DFT results

HSE06 gives the monoclinic CaK2Br4(100) surface [#12] (6.1 Å thick film) a computed smallest direct gap of 5.266 eV.

HSE06 predicts that the rhombohedral BiInTe2(11-20) surface [#160] (6.6 Å thick film) has a computed smallest direct gap of 0.818 eV.

HSE06+D3 predicts that a 2D sheet of monoclinic TiHf2S5Se [#8] (1-layer-thick film) has a computed smallest direct gap of 1.357 eV.

HSE06 predicts that the monoclinic BiCuO3(001) surface [#14] (12.6 Å thick film) has a computed smallest direct gap of 2.008 eV.

r2SCAN+D3(BJ)-ATM predicts that a sheet of W3Mo2S5Se5 [Cm] (2 layers) has a computed smallest direct gap of 1.624 eV.

HISS+SOC predicts that the orthorhombic cesium lead bromide(100) surface [#63] (8.9 Å thick film) has a computed smallest direct gap of 3.099 eV.

sX-LDA gives hexagonal BiSrNa [#189] a computed smallest direct gap of 0.419 eV and a reciprocal of the direction-averaged inverse hole effective mass of 0.127 m₀.

HSE06 gives the hexagonal VNbLi2Se4(11-20) surface [#187] (5.1 Å thick film) a computed smallest direct gap of 0.175 eV.

LDA gives the alpha-magnesium sesquicarbide(001) surface (3.7 Å thick film) a computed smallest direct gap of 1.512 eV.

PBEsol gives the monoclinic SnZrCa2S6(010) surface [#14] (10.5 Å thick film) a computed smallest direct gap of 0.920 eV.

LDA predicts that a 2D sheet of monoclinic TaNaOCl4 [#12] (2 layers thick) (remark: doubtful: the cells may differ in a second way, such as a distortion that only some of them made, so their differences needn't come from the stated change) has a computed smallest direct gap of 3.071 eV.

r2SCAN predicts that trigonal Cs2Sb2Al2O7 [#164] has a computed smallest direct gap of 4.088 eV.

HSE06+D3 gives a 2D sheet of trigonal Sn2ZrS6 [#162] (2 layers thick) a computed smallest direct gap of 1.880 eV.

rVV10 predicts that a 2D sheet of rhombohedral Bi2Se2Te [#160] (2 layers thick) has a computed smallest direct gap of 0.459 eV. In experiments on bulk Bi2Se2Te (alloy, R-3m), the band gap is 0.25 eV (ARPES at 10-80 K).

HSE06 predicts that the (10-10) surface of KYTe2 [R-3m] (5.1 Å film) has a computed smallest direct gap of 1.430 eV.

HSE06 gives the hexagonal RhBa3C3N3(0001) surface [#176] (11.5 Å thick film) a computed smallest direct gap of 0.479 eV.

LDA predicts that the orthorhombic ordered Cd0.2Zn0.8S(100) surface [#44] (7.7 Å thick film) has a computed smallest direct gap of 2.098 eV. Experiment gives Cd0.2Zn0.8S (alloy, F-43m) a band gap of 3.25 eV (film, 190 nm, optical absorption).

HSE06+D3(BJ) gives a 2D sheet of monoclinic AsP3 [#8] (3 layers thick) a computed smallest direct gap of 1.214 eV.

r2SCAN gives the rhombohedral Al5P3AsSb(11-20) surface [#160] (8.0 Å thick film) a computed smallest direct gap of 1.463 eV.

HSE06 predicts that monoclinic ZnCdMgTe3 [#8] has a computed smallest direct gap of 2.206 eV.

r2SCAN gives the rhombohedral ordered MgSe0.5Te0.5(11-20) surface [#160] (10.9 Å thick film) a computed smallest direct gap of 2.899 eV.

HISS+SOC predicts that rhombohedral cesium tribromide [#166] has a computed smallest direct gap of 3.841 eV.

HISS gives orthorhombic IrPTe [#29] a computed smallest direct gap of 2.464 eV and a reciprocal of the direction-averaged inverse hole effective mass of 0.333 m₀.

HSE06 predicts that the orthorhombic calcium orthostannate(100) surface [#55] (11.5 Å thick film) has a computed smallest direct gap of 3.144 eV. Experiment gives bulk Ca2SnO4 (Pbam) a band gap of 5.05 eV.